At the evGW0@r2SCAN level, α-bismuth trioxide (P2_1/c, No. 14) (-1% [100] uniaxial strain) shows a computed lowest direct band-gap energy E_dir of 3.607 eV. In the lab, unstrained Bi2O3 (β, tetragonal, P-421c) shows a band gap of 2.58 eV.

At the GW (G₀W₀@PBE) level, scandium(III) oxide (Pbca, No. 61) shows a computed lowest direct band-gap energy E_dir of 6.175 eV. Experiment gives Sc2O3 (cubic, Ia-3) a band gap of 6.0 eV.

At the HSE level, strontium pyrotantalate (Cmc2_1, No. 36) (+1.5% [010] uniaxial strain, lateral dimensions fixed) shows a computed lowest direct band-gap energy E_dir of 4.371 eV. Experimentally, unstrained Sr2Ta2O7 (Cmcm) has a band gap of 4.6 eV.

At the GGA-PBEsol level, PtSTe (F-43m, No. 216) shows a computed lowest direct band-gap energy E_dir of 0.772 eV.

According to MS1, Hg3HfSe2Br6 (P2_1/c, No. 14) has a computed lowest direct band-gap energy E_dir of 2.534 eV.

According to TASK, ordered Ge1.5Si1.5N4 (R3, No. 146) has a computed lowest direct band-gap energy E_dir of 4.598 eV.

At the DD-r2SCANH level, Mg2PN3 (Cmc2_1, No. 36) ((100) plane strained biaxially by -1.2%) shows a computed lowest direct band-gap energy E_dir of 6.867 eV.

According to HSE, Cd6ZnS2Se5 (R3m, No. 160) ((0001) plane strained biaxially by -3.6%) has a computed lowest direct band-gap energy E_dir of 1.474 eV.

At the HSE level, GaAl3BAs5 (R3m, No. 160) shows a computed lowest direct band-gap energy E_dir of 1.033 eV.

According to HSE06+D3(BJ), Ti2PtS6 (P-3m1) has a computed lowest direct band-gap energy E_dir of 0.896 eV.

At the r²SCAN level, SrZrO3 (Pnma) (+3% biaxial strain in the (100) plane, other dimensions held) shows a computed lowest direct band-gap energy E_dir of 4.024 eV.

At the vdW-DF level, Mg2Hg4Se5S (P1, No. 1) shows a computed lowest direct band-gap energy E_dir of 0.315 eV.